Simulation summary

## AlAg$_2$Co$_2$As (P3m1), [0001] axis strained uniaxially by +4.5%
optB86b-vdW results
volume: 15.3 Å³/atom

## ordered Sn$_{0.25}$Si$_{0.75}$ (P3m1)
r²SCAN results
volume: 23.3 Å³/atom

## Sr2PbSnO6 (C2/m), +1.5% biaxial strain in the (001) plane
GGA-PBE results
volume: 14.8 Å³/atom

## Ti$_2$CN (Cmmm)
r²SCAN results
volume: 9.8 Å³/atom

## K2NiF4-type ZrSr$_2$O$_4$
WC results
volume: 15.3 Å³/atom

## TiWO$_4$ (Cmmm)
MACE-MPA-0 (machine-learned potential) results
remark: doubtful: it relaxed to a cell whose proportions differ from the given one's by over 8%
volume: 11.6 Å³/atom

## Heusler MnCo$_2$Si (Fm$\bar{3}$m)
DFT-LDA results
volume: 10.5 Å³/atom
experiment: volume 11.09 Å³/atom (diffraction)

## RuCoNi2Si8 (Cmmm), +0.75% biaxial strain in the (001) plane
GGA-PBE results
volume: 13.7 Å³/atom

## ordered Cd$_{0.5}$Zn$_{0.5}$S (P3m1), biaxially strained by +2.4% in the (10$\bar{1}$0) plane
PET-OMat-S (machine-learned potential) results
volume: 23.7 Å³/atom

## Cr2Nb2C3Si (P3m1)
DFT-LDA results
volume: 10.6 Å³/atom

## tin disulfide (Fd$\bar{3}$m)
CHGNet 0.3.0 (machine-learned potential) results
volume: 24.9 Å³/atom

## Ge$_2$As$_2$Te$_5$ (P$\bar{3}$m1)
rVV10 results
volume: 29.0 Å³/atom